{"compound": "rhombohedral HgZn3Se4", "space_group": "#160", "method": "PBEsol", "V/N [A^3/atom]": 24}
{"compound": "tetragonal Ni2STe", "space_group": "#115", "method": "PBEsol", "remark": "without LO-TO splitting", "highest-frequency Γ mode without LO–TO splitting [1/cm]": 434}
{"compound": "hexagonal TiPdIn", "space_group": "#194", "method": "SCAN+rVV10", "electronic DOS in a window of about ±0.2 eV centered on the Fermi energy [states/eV per atom]": 0.657}
{"compound": "hexagonal CsScTe2", "space_group": "#194", "method": "PBEsol", "bulk modulus B [GPa]": 32}
{"compound": "monoclinic Sn3S2BrCl", "space_group": "#8", "system": "at the lattice parameters of Pb3S2BrCl", "method": "DD-RSH-CAM+SOC", "computed minimum direct energy gap [eV]": 1.340}
{"compound": "Mg2TaN3", "space_group": "Cmc21", "method": "optB88-vdW", "computed band-gap energy [eV]": 3.1}
{"compound": "trigonal SnSeTe", "space_group": "#164", "system": "(0001) plane strained biaxially by +3%", "method": "LDA (VWN)", "remark": "doubtful", "electronic DOS in a window of about ±0.2 eV centered on the Fermi energy [states/eV per atom]": 0.736}
{"compound": "tetragonal Zr2Au", "space_group": "#140", "method": "r2SCAN", "ρλ along the c-axis [10⁻¹⁶ Ω m²]": 6.480}
{"compound": "Ba2CaAl", "space_group": "P4/mmm", "method": "PBEsol", "bulk modulus B [GPa]": 16}
{"compound": "monoclinic NaH2N", "space_group": "#5", "measured": "NaH2N (Fddd): volume = 11.79 Å³/atom (diffraction)", "method": "WC", "V/N [A^3/atom]": 10}
{"compound": "Ba2ScBiO6", "space_group": "R-3", "system": "+1% biaxial strain in the (0001) plane", "method": "HSE06", "V/N [A^3/atom]": 15}
{"compound": "hexagonal Mg3CdO4", "space_group": "#187", "method": "LDA", "V/N [A^3/atom]": 12}
{"compound": "monoclinic AsO2", "space_group": "#4", "method": "HSE06+D3(BJ)", "computed band-gap energy [eV]": 4.0}
{"compound": "Zr2SnSe3Te3", "space_group": "P3m1", "method": "r²SCAN+SOC", "remark": "doubtful", "electronic DOS in a window of about ±0.2 eV centered on the Fermi energy [states/eV per atom]": 0.233}
{"compound": "orthorhombic RbK3Br4F4", "space_group": "#38", "method": "DD-RSH-CAM+SOC", "computed band-gap energy [eV]": 5.4}
{"compound": "monoclinic Zn5Se4Te", "space_group": "#12", "method": "PBEsol", "electronic DOS in a window of about ±0.2 eV centered on the Fermi energy [states/eV per atom]": 0.237}